When C4H10O (P1) at ambient pressure is measured, the volume is 7.99 Å³/atom (110 K, diffraction). HSE06+D3(BJ) gives C4H10O in P1 (at 6 GPa) a V/N of 5.9 Å3/atom.
PET-MAD-S 1.6+D3(BJ) (machine-learned potential) predicts that MgRb2IBr3 in Immm (under 3 GPa) has a V/N of 32.5 Å3/atom.
PET-OMAD-S (machine-learned potential) predicts that Pb2Mg2SSe3 in P3m1 has a V/N of 30.4 Å3/atom.
PET-OMat-S (machine-learned potential) predicts that In4AsP3S8Se8 in C2 has a V/N of 28.8 Å3/atom.
PET-OMat-S+D3(BJ) (machine-learned potential) predicts that NiPtTi2Si2 in R3m (uniaxial strain ∥ [11-20]: +2.4%) has a V/N of 15.5 Å3/atom.
DFT (PBEsol) gives MnMg5S6 in C2/m a V/N of 17.3 Å3/atom.
Measurements on CuAgS (Pmc21) find a volume of 17.58 Å³/atom (13 K, diffraction). vdW-DF-cx predicts that CuAgS in Ima2 has a V/N of 18.9 Å3/atom.
Measurements on unstrained C2N2S2Se (Pnma) find a volume of 20.39 Å³/atom (diffraction). rVV10 predicts that C2N2S2Se in Pnma (+3.6% biaxial strain in the (001) plane) has a V/N of 19.8 Å3/atom.
PET-OMat-S (machine-learned potential) predicts that chalcopyrite CdGeAs2 has a V/N of 26.4 Å3/atom.
rVV10 gives ZnMg3N2O in P4/mmm a V/N of 11.5 Å3/atom.
DFT (PBEsol) predicts that ZnMg4SeTe4 in R3m has a V/N of 30.8 Å3/atom.
HSE06 hybrid DFT gives Fe6NO in R-3 (remark: doubtful) a V/N of 11.5 Å3/atom.
r2SCAN meta-GGA predicts that Ag3Ge in Pm-3m has a V/N of 17.4 Å3/atom.
DFT (PBEsol) gives RbCsO8BrCl in R3m a V/N of 19.0 Å3/atom.
rev-vdW-DF2 predicts that MoWSSe3 in Pm has a V/N of 19.9 Å3/atom.
r2SCAN meta-GGA predicts that Ba2CoPtN in P4/mmm (at 4 GPa) has a V/N of 21.8 Å3/atom.
DFT (PBEsol) predicts that Cu3VZr2 in P4/mmm has a V/N of 15.2 Å3/atom.
r2SCAN meta-GGA gives Na4UO5 in I4/m (+1.5% uniaxial strain along [001]) a V/N of 13.0 Å3/atom.
In the lab, unstrained SnK2Cl6 (Fm-3m) shows a volume of 27.45 Å³/atom (diffraction). PET-OMat-S (machine-learned potential) predicts that cubic SnK2Cl6 (-2% (001) biaxial strain) has a V/N of 29.3 Å3/atom.
Experimentally, unstrained Nb2Sr2O7 (Cmc21) has a volume of 13.58 Å³/atom (diffraction). DFT (PBEsol) gives layered perovskite Nb2Sr2O7 in Cmc21 (uniaxial strain ∥ [001]: -2.4%) a V/N of 13.6 Å3/atom.
DFT-LDA gives Al4Ga2As3Sb3 in P3m1 a V/N of 25.3 Å3/atom.
DFT (PBEsol) predicts that V2Sc2O7 in C2/m (↑↓↑↓ spin stacking of (110) planes) has a V/N of 12.5 Å3/atom.
MACE-MPA-0+D3(BJ) (machine-learned potential) gives ordered In0.25Al0.75N in Pm a V/N of 11.6 Å3/atom.
rVV10 predicts that Sn3V2Se10 in C2/m has a V/N of 24.8 Å3/atom.
WC predicts that Li2HCl in R-3m (+2% biaxial strain in the (0001) plane) has a V/N of 13.4 Å3/atom.
HSE06 hybrid DFT predicts that KNa4Br5 in Immm has a V/N of 29.0 Å3/atom.
HSE06 hybrid DFT predicts that W3MoO12 in I4mm has a V/N of 13.9 Å3/atom.
As measured, SnSe2 (P-3m1) has a volume of 25.73 Å³/atom (diffraction). r²SCAN+D3(BJ) predicts that CdI2-type SnSe2 has a V/N of 26.3 Å3/atom.
r2SCAN meta-GGA predicts that Pb6GeSi5 in P3m1 has a V/N of 30.0 Å3/atom.
r2SCAN meta-GGA gives GaAlNi10As2 in I4/mmm a V/N of 11.9 Å3/atom.
r2SCAN meta-GGA gives K2TeBr4I2 in C2/m (-3% (010) biaxial strain) a V/N of 36.8 Å3/atom.
vdW-DF2 predicts that IrCo2Ni2 in C2/m has a V/N of 12.7 Å3/atom.